Calculated properties

At the rVV10 level, PtSnMoS6 (P312) shows an isotropic shear modulus μ (Hill approximation) of 20.36 GPa, a Young's modulus E in the Hill approximation of 52.10 GPa, a c$_{11}$ of 123.5 GPa, a c$_{12}$ of 36.81 GPa and a c$_{13}$ of 17.83 GPa.
At the PBEsol level, an In dopant on an Al site in orthorhombic Al1 Ga5 Sb6 (No. 25) (1/4 substitution) shows a ΔE$_{sub}$ of 0.2 eV.
According to r2SCAN+SOC, a neutral Zr vacancy (site 3 of 3) in trigonal C2 Ta1 Zr1 (No. 156) (36-atom cell, chemical potentials of the pure elements) has a defect formation enthalpy ΔH$_f$ of 7.6 eV.
At the HSE06 level, the monoclinic Ti1 V5 (110) surface (No. 12) (14.5 Å thick layer) shows a DOS near E$_F$ (about ±0.2 eV) of 0.895 states/eV per atom.
At the optB88-vdW level, the (010) surface of Sc2Pt4AlGe (Amm2) (5.3 Å film) shows a DOS near E$_F$ (about ±0.2 eV) of 0.573 states/eV per atom.
At the AM05 level, a neutral As vacancy in tetragonal As1 K1 Na2 S4 (No. 121) (cell size N$_{atoms}$ = 32) shows a net μ$_{spin}$ per cell of 1 Bohr magnetons and a max. atomic spin moment m$_s$ of 0.108 Bohr magnetons.
At the PBEsol level, tetragonal La5 P4 S1 (No. 139) shows an enthalpy of formation of -1.7 eV/atom.
According to r2SCAN, F substituting for O in Ca4AsBiO (I4mm) (1 in 5) has a ΔE$_{sub}$ of 1.1 eV.
According to r2SCAN, Ir substituting for Rh (12-fold site) in Rh3CuGa4 (C2/m) (1 in 12) has a DOS near E$_F$ (about ±0.4 eV) of 0.288 states/eV per atom.
At the WC level, cubic In1 Nb3 (No. 223) shows a cell volume per atom of 18 Å³ per atom. As measured, In1 Nb3 (Pm-3n) has a volume of 18.64 Å³/atom (diffraction).
According to r2SCAN, a Pb dopant on a Ga site in hexagonal Ga1 Ni1 V1 (No. 187) (1/12 substitution) has a DOS near E$_F$ (about ±0.4 eV) of 0.971 states/eV per atom.
According to CHGNet 0.3.0 (machine-learned potential), MnScBiFeO6 (R3) (remark: doubtful: the cell and its end members may not have kept one structure) has an energy relative to the composition-weighted average of MnBi$_2$FeO$_6$ and MnSc$_2$FeO$_6$ in their R-3 forms of 21.37 meV per atom.
At the HSE06 level, a neutral La vacancy in rhombohedral Ca1 La1 P1 Te1 (No. 160) (cell size N$_{atoms}$ = 28) shows a calculated largest spacing between adjacent energy levels near the Fermi level of 0.705 eV and a calculated energy gap between occupied and unoccupied states of 0.094 eV.
At the HSE12s level, the (100) surface of SrCaNb2O6 (I-42m) (8.4 Å film) shows a calculated band gap of 0.0 eV.
According to LDA, tetragonal Ga1 Mg5 Sn1 (No. 123) has a DOS near E$_F$ (about ±0.4 eV) of 0.322 states/eV per atom.
At the r2SCAN level, the tetragonal Ni1 Pd2 (100) surface (No. 139) (4.1 Å thick layer) shows a DOS near E$_F$ (about ±0.2 eV) of 0.989 states/eV per atom, a spin polarization P close to the Fermi level of -66.85 % and a max. atomic spin moment m$_s$ of 1.235 Bohr magnetons.